ScAlIn$_{2}$O$_{6}$ [R3], -4.5% uniaxial strain along [0001], other dimensions held by PBE (remark: doubtful) → m$_{h}$* (harmonic average over directions) 3.311 m0
MgZn$_{5}$O$_{6}$ [R3], +1% biaxial strain in the (0001) plane by HSE06@PBE → calculated band gap E$_{g}$ 2.8 eV
TaMoSe2Te2 [P-6m2], +3.6% biaxial strain in the (0001) plane by WC → calculated band gap E$_{g}$ 0.0 eV
NbSe$_{2}$ [P6$_{3}$/mmc] by PBE+D3(BJ) → average volume per atom 21 A^3/atom [expt.: volume = 21.44 Å³/atom (diffraction)]